First-principles data

We ran evGW0@r2SCAN on α-cristobalite germanium dioxide [P41212] (-1.6% uniaxial strain along [110]) and found that its computed energy gap is 6.71 eV. Experiment gives unstrained GeO2 (amorphous) an optical gap of 5.6 eV (absorption edge, fused glass).
We ran HSEsol on PbAl2O4 [P21/m] and found that its computed energy gap is 3.83 eV.
We ran DFT-HSE06 on NiCu2 [Cmcm] and found that its computed energy gap is 0.00 eV.
When InAl3Sb3As [P3m1] is calculated with DFT-HSE06, the computed energy gap is 0.38 eV.
We ran DFT-r2SCAN on Ba2IrZnO6 [Fm-3m] (remark: doubtful: the cells may be in different spin or electronic states, so their differences needn't come from the stated change) and found that its computed energy gap is 0.41 eV.
When C15 YCo2 (-1.6% biaxial strain in the (111) plane) is calculated with PBEsol+DMFT, the computed energy gap is 0.00 eV. As measured, unstrained YCo2 (Fd-3m) has a band gap of 0 eV (a metal, no gap).
We ran DFT-HSE06 on LaCaPS [R-3m] and found that its computed energy gap is 2.50 eV.
We ran DFT-HSE06 on Sc2OsAg [P4/mmm] and found that its computed energy gap is 0.00 eV.
We ran DD-RSH-CAM on Tl2SCl4Br2 [I4/mmm] and found that its computed energy gap is 3.19 eV.
When 1T-niobium diselenide (-1.2% uniaxial strain along [1-100]) is calculated with MS-PBEl, the computed energy gap is 0.00 eV. Experimentally, unstrained NbSe2 (trigonal prismatic polymorph) has a band gap of 0 eV (a metal, no gap).
When Ti2PdSb3 [P-4m2] is calculated with HSE12s, the computed energy gap is 0.00 eV.
When carbon dioxide-III [Cmce] (at 4 GPa) is calculated with rVV10 (remark: doubtful: two programs disagree under rVV10), the computed energy gap is 6.35 eV.
When MnNi7 [Cmmm] is calculated with WC, the computed energy gap is 0.00 eV.
When zinc-blende ZnS is calculated with evGW@r2SCAN, the computed energy gap is 3.96 eV. Measurements on ZnS (F-43m) find a band gap of 3.66 eV (zincblende, 300 K).
When V6AlSn [Pm-3] is calculated with DFT-HSE06, the computed energy gap is 0.00 eV.
We ran DD-PBE0 on ZnAlPSe [R3m] and found that its computed energy gap is 2.98 eV.